First-principles data

- Ba₄Hf₃ZrS₁₂ (P1̄), uniaxial [001] strain of -3%, laterally clamped: HSE06@PBE theoretical band gap 2.11 eV
- CaPd₂Ge₂ (I4/mmm), +3% equibiaxial strain in (001), other strain components zero: DFT-r2SCAN theoretical band gap 0.00 eV; vs lab value: unstrained CaPd2Ge2 (I4/mmm): band gap = 0 eV (a metal, no gap)
- W₃MoS₇Te, 2D sheet: HSE06@PBE theoretical band gap 2.17 eV
- Ru₄Ir (Cm), uniaxial [010] strain of +3%, laterally clamped: DFT-PBE theoretical band gap 0.00 eV
- platinum disulphide, 2D sheet, same cell size and shape as PtSe₂: HSEsol theoretical band gap 2.04 eV
- EuGe2-type calcium disilicide, -2.25% equibiaxial strain in (112̄0): WC theoretical band gap 0.00 eV; vs lab value: unstrained CaSi2 (3-layer polytype, R-3m): band gap = 0 eV (metallic, no gap)
- diantimony trisulfide, 2D sheet: BLYP theoretical band gap 0.81 eV
- ScAlN2 (P3m1), +2.4% uniaxial strain along [11-20]: WC theoretical band gap 3.03 eV
- GeSi2N4 (Cc), -2% biaxial strain in the (001) plane: HSE06@PBE theoretical band gap 4.97 eV
- MnZnSe2 (C2/m), +2% biaxial strain in the (001) plane: DFT-PBEsol (remark: doubtful: the gap is so narrow that the bands may be crossed or inverted) theoretical band gap 0.02 eV
- CsTiICl₂ (P4/mmm), uniaxially strained by -1.5% along [100]: DFT-PBE theoretical band gap 0.00 eV
- CdHg₄ZnSe₆ (Cm): HSE03 theoretical band gap 0.31 eV
- Ti₂TaAl₅ (Pmm2): revTPSS theoretical band gap 0.00 eV
- ScAl₄BN₆ (P3m1), pressure: 1.5 GPa: HSEsol theoretical band gap 3.54 eV
- Cd₆SSe₄Te (P3m1): HSE03 theoretical band gap 0.60 eV
- Ga₂AlAsSb₂ (Imm2), applied [001]–[100] shear of +4.5%: GW (G0W0@PBE) (remark: doubtful: the gap is so narrow that the bands may be crossed or inverted) theoretical band gap 0.07 eV